Formula, Symmetry, Case, Method, Remark, Result, experiment
SnZnO2, -, free-standing 2D crystal, HSE06@PBE, doubtful, electron affinity χ 5.00 eV, -
Y3ScNi4Sb4, P-43m, -, MACE-MPA-0 (machine-learned potential), -, longitudinal wave velocity of the polycrystalline aggregate 5.064 km s⁻¹; polycrystalline transverse sound velocity 2.896 km s⁻¹; ΘD (elastic) 347.4 K, -
ordered YSc0.5Al0.5N2, R-3m, +0.5% equibiaxial strain in (10-10), HSE, -, computed minimum vertical band gap 2.380 eV, -
carbon, R-3m, "(0001)-plane biaxial strain: +1.6%, cell clamped out of plane", rev-vdW-DF2, -, nearest-neighbor distance averaged over all atoms 1.446 Å; minimum first-shell distance around C 1.446 Å; longest C–X distance (X = first-shell neighbor) 1.446 Å, -
Pb4Ni2W2O13, Imm2, -, PBE+U, -, maximum spin magnetic moment on a single atom 1.800 μB, -
ordered VSSe0.5Te0.5, P3m1, using the Mo2S2SeTe cell parameters, r²SCAN, -, DOS near EF (about ±0.4 eV) 0.325 states/eV per atom; electron spin polarization in an energy window around EF -33.66 %; maximum spin magnetic moment on a single atom 1.008 μB, -
ordered AlAs0.5Sb0.5, Pmn2_1, -, GGA-PBEsol, -, mean atomic volume 25.9 Å³ per atom, -
Li5PS4Cl2, Amm2, uniaxially strained by -1.5% along [010], LDA, -, mean atomic volume 17.2 Å³ per atom, -
h-boron nitride, -, -2.25% equibiaxial strain in (0001), rev-vdW-DF2, -, softest optical mode frequency at q = 0 (negative if unstable) 36.51 cm⁻¹, -
potassium chloride, -, under 1 GPa pressure, MACE-MPA-0 (machine-learned potential), -, mean atomic volume 31.0 Å³ per atom, KCl (Fm-3m) at ambient pressure: volume = 31.15 Å³/atom (diffraction)
Sc3BN4, Pm, at 9 GPa, GGA-PBEsol, -, average electron effective mass 0.87 mₑ, -
silicon carbide, P6_3mc, -0.8% equibiaxial strain in (0001), HSE06@PBE, -, computed band-gap energy 2.89 eV, "unstrained SiC (4H, P63mc): band gap = 3.26 eV (indirect)"
NaLiTa2O6, R3, -1.5% uniaxial strain along [0001], MACE-MPA-0 (machine-learned potential), -, mean atomic volume 11.6 Å³ per atom, -
ordered Cd0.8Hg0.2Se, P6_3mc, -, Stillinger-Weber (force field), -, compression modulus 53 GPa, -
ordered Ca0.5Sr0.5HfO3, P4/mmm, -, GGA-PBE, doubtful, orientationally averaged effective hole mass (harmonic average) 1.227 mₑ, -
Si2CGe, P-4m2, uniaxially strained by +2% along [110], GGA-PBE, -, energy difference ΔE with respect to the unstrained lattice 3.278 meV per atom; applied uniaxial stress (σ > 0 for tension) 3.529 GPa, -
MgPb, P4/mmm, -, LDA, -, DOS near EF (about ±0.2 eV) 0.417 states/eV per atom; average Fermi velocity 12.84 10⁵ m/s, -
lanthanum yttrium oxide, P3m1, -, GGA-PBE, without LO-TO splitting, highest-frequency Γ mode without LO–TO splitting 479 cm⁻¹, -
ordered Ta0.5Nb0.5S4, P422, -, GGA-PBEsol, -, elastic tensor component C33 176.3 GPa; elastic tensor component C44 42.59 GPa, -
ordered W0.5Mo0.5S2, P-6m2, +3% equibiaxial strain in (0001), GFN1-xTB (tight binding), doubtful: it relaxed to a cell whose proportions differ from the given one's by over 8%, orientationally averaged effective hole mass (harmonic average) 0.641 mₑ; energy difference ΔE with respect to the unstrained lattice 19.70 meV per atom; mean biaxial stress (tension positive) 5.798 GPa, -
HfSnGe3SiN8, Pm, -, HSE06@PBE, -, computed minimum vertical band gap 2.627 eV, -
ZrSe2, P63/mmc, -, LDA, doubtful: it includes the strain energy of another functional's geometry, heat of formation -1.19 eV/atom, -
In2O3, Pbcn, -, PET-MAD-S 1.6 (machine-learned potential), -, mean atomic volume 12.3 Å³ per atom, In2O3 (R-3c): volume = 12.61 Å³/atom (diffraction)
CrSnTe3, R-3, -, rev-vdW-DF2, -, maximum spin magnetic moment on a single atom 3.008 μB, -